DFT results

With PBEsol, we obtain for Al3GaBi4S8 [P-1] a mean atomic volume of 21.8 Å³/atom.

With r²SCAN, we obtain for As4AuBa4Cu3 [Imm2] a mean atomic volume of 25.8 Å³/atom.

Calculations on Cr12Ir3Rh [Fm-3] with PBEsol yield a mean atomic volume of 12.1 Å³/atom.

Calculations on Zr3Ni4Si3Ge [Imm2] with MACE-MPA-0 (machine-learned potential) yield a mean atomic volume of 14.6 Å³/atom.

Calculations on Al3Co3NbW [P4mm] with PET-OMat-S (machine-learned potential) yield a mean atomic volume of 13.8 Å³/atom.

With r²SCAN, we obtain for IrLi2Mg [Fmmm] a mean atomic volume of 14.5 Å³/atom.

With r2SCAN+D3(BJ), we obtain for laurionite-type HIOSr a mean atomic volume of 21.8 Å³/atom.

Calculations on Pt4RhTa5 [P4/mmm] with PBEsol yield a mean atomic volume of 15.8 Å³/atom.

Calculations on Ga2Ge2O7 [C2/c] with SevenNet-l3i5 (machine-learned potential) yield a mean atomic volume of 12.6 Å³/atom.

Calculations on CsK3Li2Sb2 [Pm] with PBEsol yield a mean atomic volume of 36.5 Å³/atom.

Calculations on ordered PbSe0.75Te0.25 [P4/mmm] with PBEsol yield a mean atomic volume of 29.7 Å³/atom.

With r²SCAN, we obtain for BaCaAg2SeTeF2 [Imm2] a mean atomic volume of 21.9 Å³/atom.

With r²SCAN, we obtain for TiTaMo2 [Cmcm] a mean atomic volume of 16.2 Å³/atom.

With PBEsol, we obtain for FeGaSc4 [C2/c] a mean atomic volume of 19.8 Å³/atom.

With r2SCAN+rVV10, we obtain for As2CdSn [P-4m2] a mean atomic volume of 28.0 Å³/atom.

With LDA, we obtain for Na2NbO6Ta [R3] a mean atomic volume of 11.5 Å³/atom.

Calculations on MgSe3Zn2 [I-4m2] with HSE06 yield a mean atomic volume of 24.2 Å³/atom.

With r2SCAN+D3(BJ), we obtain for Hf2S6Zr [P-31m] a mean atomic volume of 22.4 Å³/atom.

With r²SCAN, we obtain for BaO6V2 [C2/m] a mean atomic volume of 16.8 Å³/atom.

With MEAM (force field), we obtain for FeMn2Ni2 [C2/m] a mean atomic volume of 11.8 Å³/atom.

Calculations on Li2MgS4Si [I-42m] with r²SCAN yield a mean atomic volume of 20.1 Å³/atom.

With r²SCAN, we obtain for Ag3AuZn8Zr4 [Imm2] a mean atomic volume of 17.0 Å³/atom.

With PET-OMat-S (machine-learned potential), we obtain for BaCa2Br6 [P-31m] a mean atomic volume of 38.1 Å³/atom.

Calculations on AlBIn2Sb4 [Amm2] with MACE-MPA-0 (machine-learned potential) yield a mean atomic volume of 29.8 Å³/atom.

With PET-OMAD-S (machine-learned potential), we obtain for Ga6Al2As7Sb [Cm] a mean atomic volume of 23.5 Å³/atom.

Calculations on ordered Hf0.8Ti0.2N [I4/m] with PBEsol yield a mean atomic volume of 11.1 Å³/atom.

Calculations on BaLa2O2 [I4/mmm] with PBEsol yield a mean atomic volume of 33.0 Å³/atom.

Calculations on Au4Pd3Y [Immm] with PBEsol yield a mean atomic volume of 16.9 Å³/atom.

Calculations on O6SrTa2 [P-31m] with r2SCAN+rVV10 yield a mean atomic volume of 14.2 Å³/atom. As measured, O6SrTa2 (Pnma) has a volume of 13.12 Å³/atom (diffraction).

With PET-MAD-S 1.6 (machine-learned potential), we obtain for MgAg3Zn3 [P63/m] a mean atomic volume of 16.0 Å³/atom.

Calculations on CaSiSr [P4/nmm] with PBEsol yield a mean atomic volume of 30.2 Å³/atom. In experiments on CaSiSr (Pnma), the volume is 30.63 Å³/atom (diffraction).

With r²SCAN, we obtain for CaGa2La2Ni4 [C2/m] a mean atomic volume of 19.3 Å³/atom.